First-principles data

## As2Pd2Sr in I4/mmm, (100) surface plane, film thickness 6.5 Å
DFT (PBEsol) results
vacuum work function: 3.92 eV

## In2Ga2SSe3 in P3m1, Br substituting for S, 1 in 4
PBE+D3(BJ) results
unit-cell parameter a: 3.899 Å
lattice parameter c: 16.11 Å
average nearest-neighbor distance at the 3-coordinate dopant site: 2.757 Å
volumetric strain based on volume per atom: 2.060 %

## delafossite CuYO2 in R-3m, (11-20) surface, 5.3 Å film
DFT (PBEsol) results
γ_surf: 1.13 J/m^2

## ordered Si0.5Ge0.25Sn0.25 in R3m
MACE-MPA-0 (machine-learned potential) results
atomic volume: 24.7 Å3/atom

## C4NbSi3 in R3m, neutral Nb(Si) center (site 1 of 3), supercell size: 32 atoms
r2SCAN meta-GGA results
mean radial displacement of the defect's first coordination shell (positive outward): 0.130 Å
greatest distance moved by any host atom: 0.191 Å

## GeN4O2Si3 in P1
B3LYP results
remark: doubtful: it includes the strain energy of another functional's geometry
ΔH_mix relative to Si2N2O (Cmc21) and Ge2N2O (Cmc21): 2.739 meV per atom

## AsGaPd5 in P4/mmm, Ge(Ga) center, 1 in every 4 substituted
DFT (PBEsol) results
unit-cell parameter a: 3.933 Å
lattice parameter c: 6.850 Å
average nearest-neighbor distance at the 12-coordinate dopant site: 2.755 Å
volumetric strain based on volume per atom: 0.180 %

## rutile O2Sn in P42/mnm, (100) surface plane, film thickness 11.9 Å
HSE06@PBE results
calculated bandgap energy: 2.93 eV
experimental value: bulk O2Sn (rutile, P42/mnm): band gap 3.8 eV (powder, UV-vis-NIR diffuse reflectance)

## tetragonal HfO2, Ta(Hf) center, 1 in every 8 substituted
DFT (PBE) results
total spin magnetic moment of the cell: 1 Bohr magnetons
highest spin moment of any atom: 0.369 Bohr magnetons

## C2NTa6 in P312, B(C) center (site 1 of 2), 1 in every 6 substituted
SevenNet-0 (machine-learned potential) results
ΔE_sub: 0.30 eV

## C2GeSi2Sn in P3m1
DFT (PBEsol) results
average DOS within approximately ±0.4 eV of the Fermi level: 0.115 states/eV per atom

## HfO8TiZr2 in Amm2
r2SCAN meta-GGA results
remark: doubtful: the cell and its end members may not have kept one structure
ΔH_mix relative to HfZr3O8 (Amm2) and HfTi3O8 (Amm2): 31.08 meV per atom

## ordered GeS0.5Se0.5 in P21/m, 2D form, number of layers: 4
rev-vdW-DF2 results
remark: doubtful
cleaving energy: 0.44 J/m^2

## BCaGeP, (100)-cut slab, roughly 8 angstroms thick, using the ordered phase's crystallographic axes, outermost germanium atoms replaced by zirconium
DFT-LDA results
calculated minimum vertical band gap: 0.309 eV

## Ge2MoSi2Ta, (100)-cut slab, roughly 8 angstroms thick, using the ordered phase's crystallographic axes, outermost germanium atoms replaced by carbon
SCAN results
vacuum work function: 4.64 eV

## InN6Sc5 in P-3m1, Si(In) center, 1 in every 4 substituted
rev-vdW-DF2 results
remark: doubtful: it includes the strain energy of another functional's geometry
ΔE_sub: -1.13 eV